{"compound": "Fr2NiH4", "space_group": "I4/mmm", "method": "PET-MAD-S 1.6 (machine-learned potential)", "volume per atom [Å³/atom]": 25.4}
{"compound": "Ti₄FeAl₅", "space_group": "No. 123", "method": "PET-OMat-S (machine-learned potential)", "G_VRH [GPa]": 70.49, "E_Hill [GPa]": 175.8, "elastic constant C11 [GPa]": 190.4, "elastic constant C12 [GPa]": 71.00, "elastic constant C13 [GPa]": 90.28, "elastic constant C33 [GPa]": 158.4}
{"compound": "antiperovskite Lu₃AlC", "method": "SCAN", "ΔEf [eV/atom]": -0.56}
{"compound": "Kr", "space_group": "Im-3m", "method": "optB86b-vdW", "computed lowest direct band-gap energy E_dir [eV]": 7.174, "measured": "Kr (solid, Fm-3m): band gap = 11.7 eV (from Wannier series limit, n=2 and 3 lines, optical exciton series)"}
{"compound": "SnPt₄S₃Se₇", "space_group": "No. 156", "system": "under biaxial strain of -2.25% in the (0001) plane", "method": "rev-vdW-DF2", "remark": "doubtful: the gap is so narrow that the bands may be crossed or inverted", "computed lowest direct band-gap energy E_dir [eV]": 0.545}
{"compound": "FeAl5", "space_group": "P-62m", "system": "spins ferromagnetic", "method": "WC", "computed energy band gap [eV]": 0.00}
{"compound": "W₂B", "space_group": "No. 140", "system": "at a pressure of 9 GPa", "method": "r²SCAN", "volume per atom [Å³/atom]": 12.0, "measured": "W2B (I4/mcm) at ambient pressure: volume = 12.26 Å³/atom (diffraction)"}
{"compound": "WSI₄", "space_group": "No. 2", "method": "HSE06+D3(BJ)", "remark": "doubtful", "electron effective mass m* [m0]": 2.08}
{"compound": "C4H5PO4S", "space_group": "P-1", "method": "rVV10", "volume per atom [Å³/atom]": 11.8}
{"compound": "Fe3CoPtNi7", "space_group": "Pmm2", "method": "vdW-DF-cx", "average DOS within approximately ±0.4 eV of the Fermi level [states/eV per atom]": 0.862, "spin polarisation near the Fermi level [%]": -55.68, "largest on-site spin moment [μB]": 2.871}
{"compound": "Sr2ScCuO6", "space_group": "Fm-3m", "system": "on the lattice of Sr2ScAuO6", "method": "r²SCAN", "average nearest-neighbor distance ⟨dNN⟩ [angstrom]": 2.128, "mean distance between the copper site and the 6 closest atoms [angstrom]": 1.927}
{"compound": "Pb₅Zn₂Se₂Te₅", "space_group": "No. 160", "method": "MACE-MPA-0 (machine-learned potential)", "ΔEf [eV/atom]": -0.38}
{"compound": "Fe12Al3Ga", "space_group": "Imm2", "system": "no spin", "method": "PBEsol", "average DOS within approximately ±0.4 eV of the Fermi level [states/eV per atom]": 1.984, "ΔE relative to the FM-initialized calculation [meV per Fe atom]": 241.8}
{"compound": "YPd₂Zn", "space_group": "No. 166", "method": "rMS-RPBEl", "volume per atom [Å³/atom]": 18.8}
{"compound": "HfFePtSi₂", "space_group": "No. 119", "method": "PBEsol", "incompressibility [GPa]": 209}
{"compound": "SnSi₃O₈", "space_group": "No. 5", "system": "+4.5% biaxial (001) strain at constant perpendicular cell length", "method": "HSE06@PBE", "remark": "doubtful: the cells may differ in a second way, such as a distortion that only some of them made, so their differences needn't come from the stated change", "computed lowest direct band-gap energy E_dir [eV]": 5.534}
{"compound": "1T-NbS₂", "space_group": "No. 164", "system": "at a pressure of 1.5 GPa", "method": "LDA", "volume per atom [Å³/atom]": 17.4}
{"compound": "ScOCl", "space_group": "No. 59", "method": "rev-vdW-DF2", "incompressibility [GPa]": 38}
{"compound": "Ca₃SiN₃", "space_group": "No. 148", "system": "lattice fixed to that of Sr₃SiN₃", "method": "r²SCAN", "directionally averaged hole effective mass (harmonic mean) [m0]": 0.773}
{"compound": "PuOs₂Sn₂", "space_group": "No. 139", "method": "r²SCAN", "computed energy band gap [eV]": 0.00}
{"compound": "HfNi4Au", "space_group": "F-43m", "method": "PBEsol", "ν_VRH": 0.298, "longitudinal wave speed cL in a polycrystal [km s⁻¹]": 5.124, "polycrystalline shear wave velocity [km s⁻¹]": 2.748, "Debye temperature derived from elastic moduli [K]": 392.0}
{"compound": "Hf₂TaW₆", "space_group": "No. 12", "method": "r2SCAN-L", "remark": "doubtful: it includes the strain energy of another functional's geometry", "ΔEf [eV/atom]": 0.03}
{"compound": "TiCo₄Al₃", "space_group": "No. 139", "method": "SevenNet-l3i5 (machine-learned potential)", "remark": "without LO-TO splitting", "highest-frequency Γ mode without LO–TO splitting [cm^-1]": 330}
{"compound": "VAg4", "space_group": "C2/m", "method": "LDA", "average DOS within approximately ±0.4 eV of the Fermi level [states/eV per atom]": 0.754, "largest on-site spin moment [μB]": 2.434}